Simulation summary

In the lab, Ta2O5 (Amm2) shows a band gap of 4.0 eV (powder, diffuse reflectance). When ditantalum pentoxide in Pnma, no. 62 is calculated with DFT-HSE06, the calculated least direct gap is 4.68 eV.
We ran DFT-r2SCAN on the (105) surface of Y5SiSe4 in Immm and found that its work function is 2.84 eV.
We ran r2SCAN+rVV10 on SrTh13RuS13 in P4/mmm and found that its density is 9.15 g/cm³, its energy above competing phases is 26 meV/atom, its cohesive energy is 6.65 eV/atom and its states at Fermi level is 0.63 per eV per atom.
When the (010) surface of Tb2GaAlO6 in P21/c (against: GaN) is calculated with DFT-r2SCAN (remark: 4f levels left out), the semilocal ionisation energy is 7.06 eV and the semilocal electron affinity is 1.18 eV.
When a SnPbP₄N₈(011) slab in Pc, no. 7 is calculated with r2SCAN+rVV10 (remark: may be polar), the surface energy is 1.35 J/m2.
We ran r2SCAN+rVV10 on La12CoNi9Ir2Al12 in Pm and found that its energy of formation is -0.55 eV/atom.
In the lab, InN (P63mc) shows a volume of 15.39 Å³/atom (diffraction). We ran DFT-HSE06 on indium mononitride and found that its volume is 15.4 Å³/atom.
We ran DFT-r2SCAN on BiSc2O2 in I4/mmm and found that its energy of formation is -2.77 eV/atom.